Calculated properties

compound & symmetry & case & method & remark & electron-phonon resistivity at 300 K [uOhm cm] & measured \\
\hline
tetragonal lanthanum nickel phosphide LaNi2P2 & I4/mmm & +2% biaxial strain in the (001) plane, other dimensions held & DFT-PBEsol & - & 30.4 & unstrained LaNi2P2 (I4/mmm): resistivity 152 μΩ cm (polycrystal, 300 K, four-probe ac) \\
trigonal Sc-La-Al compound Sc3LaAl8 & P3m1 & - & DFT (r2SCAN) & - & 31.9 & - \\
tetragonal CHf3N2Nb & I4mm & - & DFT-PBEsol & - & 32.8 & - \\
Sc4HfAg & P4/mmm & - & DFT (r2SCAN) & - & 102.4 & - \\
trigonal C2P2Ta3Ti & P3m1 & - & DFT-PBEsol & - & 14.0 & - \\
ZnNiSb2 & P-3m1 & on the lattice of AuNiSb2 & DFT-PBEsol & - & 18.9 & - \\
HfTi2 & P6/mmm & on the lattice of HfZr2 & DFT (r2SCAN) & doubtful & 115.9 & - \\
hexagonal Ta-Ru-Al compound TaRuAl & P-62m & - & DFT-PBEsol & - & 110.1 & - \\
tetragonal Zr-Mo-Pd compound Zr2MoPd & P4/mmm & - & DFT-PBEsol & - & 23.0 & - \\
cubic Zr-Ga compound Zr3Ga & Pm-3m & on the lattice of Zr3Sn & DFT-PBEsol & - & 37.0 & - \\
tetragonal aluminum ruthenium boride AlRu2B2 & P4/mbm & - & DFT-PBEsol & doubtful & 131.8 & - \\
hexagonal Sr-Pt-Ag compound SrPt3Ag2 & P6/mmm & - & DFT-PBEsol & - & 15.4 & - \\
Hf3N & R-3c & - & DFT (r2SCAN) & - & 74.2 & - \\
tetragonal Pt-Zn-Cu compound Pt2ZnCu5 & I4/mmm & - & DFT (r2SCAN) & - & 3.6 & - \\
orthorhombic Mg-Cu-Pd-Au compound MgCuPdAu & Pmmm & on the lattice of MgPtPdAu & DFT-PBEsol & - & 5.0 & - \\
312 MAX phase C2GeTi3 & - & -0.8% biaxial strain in the (0001) plane & DFT (r2SCAN) & - & 16.7 & unstrained C2GeTi3 (MAX phase, P63/mmc): resistivity 28 μΩ cm (300 K, residual resistivity ratio 5.6) \\
tetragonal Mg-Ti-Ir compound Mg3TiIr4 & P4/mmm & - & DFT-PBEsol & - & 5.3 & - \\
tetragonal Zr-Ta compound ZrTa & P4/nmm & on the lattice of ZrMo & DFT-PBEsol & - & 28.8 & - \\
tetragonal Pt-Pd compound PtPd3 & I4/mmm & - & DFT (r2SCAN) & - & 13.3 & - \\
tetragonal Sr-Cu-In compound SrCuIn3 & I4mm & - & DFT (r2SCAN) & - & 12.4 & - \\
tetragonal Zr-Mg-In compound Zr2MgIn & I4/mmm & - & DFT (r2SCAN) & - & 32.7 & - \\
tetragonal Zr-Zn-Ga compound ZrZn2Ga & P4/mmm & - & DFT (r2SCAN) & - & 13.0 & - \\
PtPd & I41/amd & - & DFT-PBEsol & - & 12.6 & - \\
rhombohedral yttrium platinum telluride Y2PtTe & R-3m & - & DFT (r2SCAN) & - & 70.5 & - \\